DFT results

Q: What does GGA-PBE give for Li9Al in C2/m?
A: The volume is 18.4 Å³ per atom.

Task: estimate the r2SCAN+rVV10 result for the thallium lead chloride Tl₂PbCl₄ in I4̄2d, #122.
Answer: volume 27.7 Å³ per atom

Task: estimate the r2SCAN+D4 result for the zirconium chloride ZrCl₂ in Pmmn, #59.
Answer: volume 23.0 Å³ per atom
In the lab, ZrCl2 (R3m) shows a volume of 21.33 Å³/atom (diffraction).

Q: What does r²SCAN give for the barium silver nickel oxide Ba₂AgNiO₄ in Cmmm, #65?
A: The volume is 16.1 Å³ per atom.